Computed values

DFT-r2SCAN run on BaNa₂Y (P4/mmm, #123), at the lattice parameters of BaCa₂Y (remark: without LO-TO splitting) finished: highest-frequency Γ mode without LO–TO splitting = 143 cm-1
DFT-PBEsol run on NSnZr₂ (R3m, #160) (remark: without LO-TO splitting) finished: highest-frequency Γ mode without LO–TO splitting = 505 cm-1
WC run on SeSr₄Te₃ (Cmmm, #65) (remark: without LO-TO splitting) finished: highest-frequency Γ mode without LO–TO splitting = 159 cm-1
DFT-r2SCAN run on GeI₄Li₂ (C2/m, #12), at the lattice parameters of Li₂SnI₄ (remark: without LO-TO splitting) finished: highest-frequency Γ mode without LO–TO splitting = 283 cm-1
DFT-r2SCAN run on CdCN2 (R-3m), +1% biaxial strain in the (0001) plane (remark: without LO-TO splitting) finished: highest-frequency Γ mode without LO–TO splitting = 2032 cm-1
vdW-DF2 run on PtNiCuAl3 (P4mm) (remark: without LO-TO splitting) finished: highest-frequency Γ mode without LO–TO splitting = 328 cm-1
DFT-HSE06 run on CSi₇ (Amm2, #38), shear strain of +2.25% between the [100] and [001] directions (remark: without LO-TO splitting) finished: highest-frequency Γ mode without LO–TO splitting = 651 cm-1
DFT-PBEsol run on BiNbO₄ (Cmc2₁, #36), ε_biax = +2% in the (001) plane, all other strains zero (remark: without LO-TO splitting) finished: highest-frequency Γ mode without LO–TO splitting = 860 cm-1 [experiment: unstrained BiNbO4 (Pnna): highest zone-centre phonon 894 cm⁻¹ (powder, Raman scattering at room temperature)]
HSE06+D3(BJ) run on ReS₃TaTe (P3m1, #156) (remark: without LO-TO splitting) finished: highest-frequency Γ mode without LO–TO splitting = 414 cm-1
DFT-r2SCAN run on Cl₆CsLiTe (P312, #149) (remark: without LO-TO splitting) finished: highest-frequency Γ mode without LO–TO splitting = 301 cm-1
AM05 run on Ag₂Sb (Fm-3m, #225) (remark: without LO-TO splitting) finished: highest-frequency Γ mode without LO–TO splitting = 149 cm-1
DFT-HSE06 run on AuGa₆La (P4/mmm, #123) (remark: without LO-TO splitting) finished: highest-frequency Γ mode without LO–TO splitting = 255 cm-1
DFT-PBEsol run on CoGaNi₂ (P4/mmm, #123), at the lattice parameters of PtNi₂Ga (remark: without LO-TO splitting) finished: highest-frequency Γ mode without LO–TO splitting = 216 cm-1
DFT-r2SCAN run on SrMg5Sb4 (P-3m1) (remark: without LO-TO splitting) finished: highest-frequency Γ mode without LO–TO splitting = 257 cm-1
GFN1-xTB (tight binding) run on Ge₃Si (R3m, #160), biaxially strained by -3% in the (0001) plane (remark: without LO-TO splitting) finished: highest-frequency Γ mode without LO–TO splitting = 353 cm-1
DFT (LDA) run on Cl₄Cs₂RbTl (I4/mmm, #139) (remark: without LO-TO splitting) finished: highest-frequency Γ mode without LO–TO splitting = 154 cm-1
PET-OMat-S (machine-learned potential) run on AuNiRuV (Pmmm, #47) (remark: without LO-TO splitting) finished: highest-frequency Γ mode without LO–TO splitting = 239 cm-1
DFT-PBEsol run on Cs₂F₆InLi (P-3m1, #164), shear strain of +0.75% between the [11-20] and [0001] directions (remark: without LO-TO splitting) finished: highest-frequency Γ mode without LO–TO splitting = 504 cm-1
PET-OMat-S (machine-learned potential) run on SrTe₃ (P4/mbm, #127) (remark: without LO-TO splitting) finished: highest-frequency Γ mode without LO–TO splitting = 144 cm-1
DFT-r2SCAN run on Co₃Ga₄Mn (P4/mmm, #123), ε = +3% along [001], all other strain components zero (remark: without LO-TO splitting) finished: highest-frequency Γ mode without LO–TO splitting = 240 cm-1
PET-MAD-S 1.6 (machine-learned potential) run on LiAlI4 (I-4), -1.5% biaxial strain in the (100) plane, other dimensions held (remark: without LO-TO splitting) finished: highest-frequency Γ mode without LO–TO splitting = 337 cm-1
DFT-r2SCAN run on BaSrCd2O2S2 (P3m1) (remark: without LO-TO splitting) finished: highest-frequency Γ mode without LO–TO splitting = 530 cm-1
MACE-MPA-0 (machine-learned potential) run on CuPt₂Si (C2/m, #12) (remark: doubtful: it relaxed to a cell whose proportions differ from the given one's by over 8%; without LO-TO splitting) finished: highest-frequency Γ mode without LO–TO splitting = 318 cm-1
DFT-r2SCAN run on K₂PdSe₂ (Immm, #71) (remark: without LO-TO splitting) finished: highest-frequency Γ mode without LO–TO splitting = 231 cm-1
DFT-r2SCAN run on Cd₃Hg₂S₄Se (R3m, #160), biaxially strained by +3% in the (0001) plane (remark: without LO-TO splitting) finished: highest-frequency Γ mode without LO–TO splitting = 279 cm-1
DFT-PBEsol run on Au₄BaPt (Cmmm, #65), P = 1 GPa (remark: without LO-TO splitting) finished: highest-frequency Γ mode without LO–TO splitting = 184 cm-1
PET-MAD-S 1.6 (machine-learned potential) run on Au₂GeHgTe₄ (I-42m, #121), ε = +1% along [100], all other strain components zero (remark: without LO-TO splitting) finished: highest-frequency Γ mode without LO–TO splitting = 198 cm-1
DFT-PBEsol run on CaMgO₂ (R-3m, #166), at the lattice parameters of MgCdO₂ (remark: without LO-TO splitting) finished: highest-frequency Γ mode without LO–TO splitting = 525 cm-1
DFT-r2SCAN run on As₂Ga₃InSb₂ (R3m, #160) (remark: without LO-TO splitting) finished: highest-frequency Γ mode without LO–TO splitting = 256 cm-1
MACE-MPA-0 (machine-learned potential) run on Al₄As₃In₂P₃ (P3m1, #156) (remark: without LO-TO splitting) finished: highest-frequency Γ mode without LO–TO splitting = 426 cm-1
SOGGA run on Cl₆SnZr (R-3, #148) (remark: without LO-TO splitting) finished: highest-frequency Γ mode without LO–TO splitting = 322 cm-1
MACE-MPA-0 (machine-learned potential) run on Ca₄O₇SeSn₂ (Pm, #6) (remark: without LO-TO splitting) finished: highest-frequency Γ mode without LO–TO splitting = 531 cm-1